Calculated properties

BaGeO [R-3m] was studied in HSE12s, where its calculated band gap equals 0.00 eV.
O1-NiO2 [P-3m1] (+1.5% uniaxial strain along [1-100], other dimensions held) was studied in HSE06+D3(BJ), where its calculated smallest direct gap equals 2.502 eV.
Within rVV10, PtMoS<sub>2</sub>Te<sub>2</sub> [P3m1] is found to have a minimum optical phonon frequency ω<sub>min</sub> at the Γ point (imaginary modes negative) of 24.87 cm-1.
Within GGA-PBEsol, CuPdHfSi<sub>2</sub> [I-4m2] is found to have a bulk modulus B<sub>0</sub> of 174 GPa.
Nb4C2SeSTe2 [Cm, monoclinic] was studied in TPSS (remark: doubtful: it includes the strain energy of another functional's geometry), where its ΔE<sub>f</sub> equals -0.77 eV per atom.
As measured, unstrained CsPbI3 (Pnma) has a volume of 44.51 Å³/atom (295 K, diffraction). black orthorhombic caesium lead triiodide (under uniaxial strain of -1.6% in the [100] direction) was studied in CHGNet 0.3.0+D3(BJ) (machine-learned potential), where its V/N equals 44.1 A^3/atom.
NiRuSc<sub>2</sub> [P4/mmm] (pressurized to 5 GPa) was studied in AM05, where its average DOS within approximately ±0.2 eV of the Fermi level equals 0.409 states/eV per atom.
TlCu<sub>2</sub>Mg<sub>3</sub> [P4/mmm] was studied in GGA-PBEsol (remark: doubtful: the k-mesh, or the interpolation on it, may be too coarse; without LO-TO splitting), where its top zone-centre optical mode equals 269 cm-1.
Within r²SCAN, CuAgZr<sub>4</sub> [Cmmm] is found to have a density of 7.283 g/cm^3, an average nearest-neighbor distance ⟨d<sub>NN</sub>⟩ of 2.940 angstrom, an a-axis length of 4.591 angstrom, a b lattice parameter of 11.59 angstrom, a lattice parameter c of 4.596 angstrom and a mean bond length between the Ag site and its 8 nearest neighbours of 2.940 angstrom.
Within r2SCAN+D3(BJ), Sn<sub>2</sub>ZrS<sub>3</sub>Se<sub>3</sub> [P3m1] is found to have a V/N of 24.3 A^3/atom.
Within TM, wurtzite magnesium telluride is found to have an E − E(R3m) of -0.58 meV per atom.
Within r²SCAN, ZrAgCu4 [F-43m] is found to have an average DOS within approximately ±0.2 eV of the Fermi level of 0.525 states/eV per atom, a ħω_p (directional average) of 4.190 eV and a direction-averaged ρλ of 11.28 10⁻¹⁶ Ω m².
Within DFT-LDA, ordered Mg<sub>0.75</sub>Zn<sub>0.25</sub>O [Pm-3m] (ε<sub>biax</sub> = +1% in the (001) plane) is found to have a calculated band gap of 2.42 eV.
Within GGA-PBEsol, MgHfIrZn [F-43m] (on the lattice of MgTiIrZn) is found to have a room-temperature resistivity of 26.1 uOhm cm.
Within PET-OMat-S (machine-learned potential), Ru<sub>2</sub>YP<sub>2</sub> [I4/mmm] (remark: without LO-TO splitting) is found to have a top zone-centre optical mode of 410 cm-1.
When AlN (F-43m) is measured, the smallest direct gap is 5.93 eV (film, spectroscopic ellipsometry). AlN (aluminium nitride) [Fm-3m] was studied in SCAN+rVV10, where its calculated smallest direct gap equals 6.633 eV.